Computed values

We ran r2SCAN+SOC on Ru3Zn (space group P-6m2, No. 187) and found that its near-Fermi-level density of states (DOS, window half-width ≈ 0.2 eV) is 0.558 states/eV per atom and its average band velocity magnitude at EF is 5.184 10⁵ m/s. We ran WC on TiGe2O6 (space group P-31m, No. 162) (using the TiSn2O6 cell parameters) and found that its calculated minimum direct band gap is 1.617 eV. We ran HSE06+BSE on delafossite AgAlO2 (space group R-3m) (-0.8% biaxial strain in the (0001) plane) and found that its binding energy Eb of the lowest-energy direct exciton is 0.396 eV, its energy of the first bright exciton is 3.921 eV and its index of refraction at 589 nm (excitons included) is 2.479. We ran PBEsol on Ga2BAlN3As (space group Pm, No. 6) and found that its bulk modulus B0 is 165 GPa. We ran HSE06 on Ba3PtAu2As3 (space group R32, No. 155) and found that its minimum optical phonon frequency ω_min at the Γ point (imaginary modes negative) is 62.11 1/cm. When Ti2SiSn (space group I-4m2, No. 119) is calculated with HSE06, the Debye temperature from elastic constants is 446.2 K. When Ba2PbF6 (space group Immm, No. 71) ((010) biaxial strain, ε∥ = +1.6%, ε⊥ = 0) is calculated with SevenNet-l3i5+D3(BJ) (machine-learned potential) (remark: without LO-TO splitting), the highest-frequency Γ mode without LO–TO splitting is 293 1/cm. When Ag2TeI4 (space group I4/m, No. 87) ((100) biaxial strain, ε∥ = +1.6%, ε⊥ = 0) is calculated with WC, the calculated band-gap energy is 1.53 eV. When MgAg2SnS4 (space group I-4) is calculated with HSE06, the formation energy is -0.66 eV per atom. We ran vdW-DF2 on Sc3OsRuAu (space group I4/mmm, No. 139) and found that its near-Fermi-level density of states (DOS, window half-width ≈ 0.4 eV) is 0.444 states/eV per atom. We ran HSE06 on FeB-type HfSi (space group Pnma) and found that its formation energy is -0.88 eV per atom. Experimentally, HfSi (Pnma) has a formation enthalpy of -142 kJ/mol (298 K). When TiFeNiAl (space group F-43m) is calculated with r2SCAN, the formation energy is -0.48 eV per atom. When ZrO2 (zirconium(IV) oxide) (space group P4_2/nmc, No. 137) (sheared by +3% between the [100] and [001] axes) is calculated with AM05, the calculated band-gap energy is 3.99 eV. Measurements on unstrained ZrO2 (tetragonal, P42/nmc) find a band gap of 5.8 eV. We ran r2SCAN on Ir3Li (space group P4/mmm, No. 123) and found that its electrical resistivity at 300 K is 10.8 μΩ cm. When CaAgF4 (space group I4/mcm, No. 140) is calculated with r2SCAN, the lattice constant a is 5.504 Å, the c-axis length is 10.87 Å, the density is 4.519 g/cc and the average distance from each atom to its closest neighbor is 2.144 Å. In the lab, CaAgF4 (I4/mcm) shows a = 5.49 Å (powder, Guinier X-ray photographs). When Nb3Se2Te4 (space group P3m1, No. 156) (under an applied pressure of 4 GPa) is calculated with r2SCAN+rVV10+SOC, the mean atomic volume is 24.0 Å³ per atom.